## NbCu₂ (space group P6₃/mmc), neutral Cu-on-Nb antisite, 36-atom cell
DFT (PBEsol) results
density of states within about 0.4 eV of the Fermi level: 1.005 states/eV per atom

## SrZrO3 (space group Pmc21)
BLYP results
volume: 14.7 Å³ per atom
experiment: SrZrO3 (Pnma): volume = 13.79 Å³/atom (diffraction)

## aluminum nitride(110) surface (space group P4₂/mnm), 13.1 Å film
DFT-LDA results
remark: doubtful: it includes the strain energy of another functional's geometry
surface energy: 2.62 J/m²

## Na2ScSbTe4 (space group P2/m), Sn substituting for Sb, 1 in 4
HSE06 hybrid DFT results
substitution energy: 0.04 eV

## Nb₂CrFe₃ (space group P6₃/mmc), substitutional Hf on the Nb site, 1 in 12
r2SCAN meta-GGA results
remark: doubtful
density of states within about 0.4 eV of the Fermi level: 0.954 states/eV per atom
spin polarisation near the Fermi level: 1.75 %
net spin moment of the cell: 33.42 μB
largest spin moment on one atom: 2.505 μB

## RbNa2H3 (space group Immm), (100) surface, 7.6 Å film
HSE06 hybrid DFT results
surface energy: 0.29 J/m²

## HfZr₄Ag(110) surface (space group P4/mmm), 8.8 Å film
DFT-LDA results
remark: doubtful: it includes the strain energy of another functional's geometry
surface energy: 1.76 J/m²

## Tl₃SbAs₂Te₆ (space group C2/m)
r2SCAN meta-GGA results
density: 7.127 g/cm³
mean distance to the nearest neighbour: 3.051 Å
lattice constant a: 7.508 Å
lattice constant b: 12.99 Å
lattice constant c: 8.275 Å
β of the conventional cell: 107.6 °

## Y₃Rh₂Sn, (101) thin film, about 10 Å thick (on the ordered crystal's own axes), with Ir for the outermost Rh
HSEsol results
theoretical band gap: 0.00 eV

## Nb₂Pt(101) surface (space group I4/mcm), 12.0 Å film
HSE06 hybrid DFT results
remark: doubtful: it includes the strain energy of another functional's geometry
surface energy: 2.61 J/m²

## SrPtCuGa₂ (space group P4/nmm), substitutional Zn on the Ga site (5-fold site), 25% Zn
r2SCAN meta-GGA results
lattice constant a: 4.435 Å
lattice constant c: 9.823 Å
mean distance from the doped site to its 5 nearest neighbours: 2.499 Å
change in volume per atom: -0.152 %

## Ta₆WMo(100) surface (space group I4/mmm), 4.6 Å film
r2SCAN+SOC results
work function: 4.66 eV

## Ga₆PAs₄Sb (space group Pm)
B3PW91 results
theoretical widest gap near the Fermi level: 1.226 eV
theoretical gap between filled and empty levels: 1.226 eV

## LaYPd₄Al₂ (space group P6̄m2), substitutional Cd on the Al site, 1 in 8
DFT (PBEsol) results
density of states within about 0.4 eV of the Fermi level: 0.536 states/eV per atom

## HfZr₂ (space group P6/mmm)
r2SCAN+D3(BJ)-ATM results
density of states within about 0.2 eV of the Fermi level: 0.704 states/eV per atom
mean Fermi velocity: 3.829 10⁵ m/s

## W2IrRh (space group I4/mmm), (100) surface, 9.7 Å film
HSE06 hybrid DFT results
theoretical band gap: 0.00 eV